DFT results

BaAs2 [No. 7] / r²SCAN+rVV10 / computed largest Eg near the Fermi energy: 0.516 eV / computed HOMO-LUMO gap: 0.516 eV
CsF2 [I4/mmm], K substituting for Cs, 1 in 18 / DFT-HSE06 / computed largest Eg near the Fermi energy: 3.617 eV / computed HOMO-LUMO gap: 3.617 eV
SiO2 [No. 1], neutral V_{O} (site 2 of 8), supercell size: 24 atoms / DFT-HSE06 / computed largest Eg near the Fermi energy: 6.194 eV / computed HOMO-LUMO gap: 6.194 eV; vs observed: undoped SiO2 (phase not stated): band gap = 9.2 eV
SnPtS4 [No. 164] / r²SCANh / computed largest Eg near the Fermi energy: 1.200 eV / computed HOMO-LUMO gap: 1.200 eV
Cd7ZnS6Se2 [No. 156] / DD-PBE0 / computed largest Eg near the Fermi energy: 1.958 eV / computed HOMO-LUMO gap: 1.958 eV
TlHfSe2Cl [P21/m], As substituting for Se (3-fold site), 1 in 16 / DFT-r2SCAN / computed largest Eg near the Fermi energy: 1.122 eV / computed HOMO-LUMO gap: 0.000 eV
CaBi2SnO6 [R3], Ga substituting for Sn, 1 in 4 / TM / computed largest Eg near the Fermi energy: 2.960 eV / computed HOMO-LUMO gap: 0.000 eV
ZrW2O8 [No. 31], Ta_{Zr}, 1/4 substitution / DFT-HSE06 / computed largest Eg near the Fermi energy: 4.094 eV / cell spin magnetic moment: 1 μB / largest on-site spin moment: 0.447 μB; vs observed: undoped ZrW2O8 (P213): band gap = 4.0 eV
LaSF [No. 194], neutral V_{S}, supercell size: 24 atoms / DFT-r2SCAN / computed largest Eg near the Fermi energy: 2.368 eV / computed HOMO-LUMO gap: 0.127 eV; vs observed: undoped LaSF (P4/nmm): band gap = 2.71 eV (powder, diffuse reflectance)
Li3TaO4 [No. 217] / GW (G0W0@PBE) / computed largest Eg near the Fermi energy: 6.570 eV / computed HOMO-LUMO gap: 6.570 eV; vs observed: Li3TaO4 (alloy, Fm-3m): band gap = 4.65 eV
Pb4SSeTe2 [No. 166], P_{Se}, 1/4 substitution / DFT-r2SCAN / computed largest Eg near the Fermi energy: 0.597 eV / computed HOMO-LUMO gap: 0.000 eV
ordered Ge0.75Si0.25 [No. 122] / optB88-vdW / computed largest Eg near the Fermi energy: 0.445 eV / computed HOMO-LUMO gap: 0.445 eV